First-principles data

In the lab, undoped V2O5 (orthorhombic layered (Pmmn)) shows an optical gap of 2.3 eV (single crystal, 300 K, transmission EELS). We ran GW (G₀W₀@r²SCAN) on Al substituting for V in α-V2O5 in Pmmn (1 in 8) and found that its calculated maximum bandgap in the neighbourhood of the Fermi energy is 2.270 eV and its calculated HOMO-LUMO gap is 2.270 eV.

We ran r²SCAN on Hf substituting for V (site 2 of 3) in Ba5V5O14 in P-3m1 (1 in 5) (remark: doubtful) and found that its a is 5.856 angstrom, its c-axis length is 12.06 angstrom, its ⟨dNN⟩ (dopant site, 6-fold coordination) is 2.077 angstrom and its relative change in volume per atom is 3.171 %.

We ran SOGGA on an antimony-for-tin substitution (Sb(Sn)) in SnScMg2 in P4/mmm (1 in 8) and found that its density of states within about 0.4 eV of the Fermi energy is 0.430 states/eV per atom.

We ran GGA-PBEsol on an iron-for-manganese substitution (Fe(Mn)) in MnSrP in P4/nmm (1 in 8) (remark: doubtful) and found that its net magnetic moment of the simulation cell (spin only) is 10.46 μB.

When a neutral indium vacancy defect (Vac(In)) (site 3 of 3) in Al2In3P4Sb in Cm (30-atom cell) is calculated with WC, the largest single-site spin moment (m_max) is 0.603 μB.

When YLaCa2 in P4mm is calculated with GGA-PBEsol, the average volume per atom is 36 Å^3/atom.

When a tungsten-for-tantalum substitution (W(Ta)) (next to 6 N) in Nb4Ta2CN5 in Pmm2 (1 in 8) is calculated with GGA-PBEsol, the density of states within about 0.4 eV of the Fermi energy is 0.260 states/eV per atom.

We ran GGA-PBEsol on tetragonal YC2 in I4/mmm and found that its density of states within about 0.4 eV of the Fermi energy is 0.249 states/eV per atom.